Computed values

LDA predicts that CoNi4Zn4Ge2 [Immm, No. 71] has a bulk modulus B of 177 GPa.
PBEsol gives ThNb2C3 [Immm, No. 71] a magnetization M of 0.00 μB/atom.
r²SCAN gives the (11-20) surface of MgTi2N3 [P63/mcm] a r2SCAN-calculated hydrogen adsorption energy ΔE_H of -0.53 eV.
HSE06 predicts that Ca7Ta8O27 [R3m] has a formation energy from the elements of -3.07 eV per atom.
r²SCAN predicts that CaCrO4 [I41/amd] has a ρ of 3.17 g/cm³, a decomposition energy (negative if stable) of -173 meV per atom and an E_coh of 5.35 eV per atom. Measurements on it find a density of 3.142 g/cm³ (chromatite, X-ray density from cell).
r²SCAN gives Zn2BeSe3 [Cc, No. 9] a magnetization M of 0.00 μB/atom.
r²SCAN+U gives KMn2FeO6 [C2/m] (remark: the magnetic order is undecided) a maximum on-site magnetic moment of 3.96 μB, a net magnetization of 0.08 T and an energy of the lowest non-ferromagnetic order relative to the ferromagnetic state of -40 meV per magnetic atom.
r²SCAN predicts that Mo2SiSe4S2 [Pc] has a formation energy from the elements of -0.73 eV per atom.
r²SCAN+rVV10 gives SrLaBiTe [F-43m, No. 216] a magnetization M of 0.00 μB/atom.
r²SCAN gives the (11-22) surface of Ta2Co3Si [P63/mmc] a specific surface energy of 2.77 J/m2.
r²SCAN predicts that Rb3ThSbO6 [R-3c] has a ρ of 5.52 g/cm³, a decomposition energy (negative if stable) of 147 meV per atom and an E_coh of 4.75 eV per atom.
r²SCAN+U predicts that Ba4Mn4SiO3(PO4)(P2O7)3 [P1, No. 1] has a calculated band gap of 0.93 eV.
r²SCAN gives NdRhO3 [Cmcm, No. 63] a volume per atom of 11.9 Å3/atom. When NdRhO3 (Pnma) is measured, the volume is 12.01 Å³/atom (294 K, diffraction).
r²SCAN+U predicts that HfVO5 [P2/c, No. 13] has a calculated smallest direct band-gap energy E_g,dir of 0.81 eV.
r²SCAN gives Sr4YBiSe4 [I4/m] a calculated band gap of 1.28 eV.
r²SCAN gives Zr4Ge4Si [Pmmn, No. 59] a magnetization M of 0.00 μB/atom.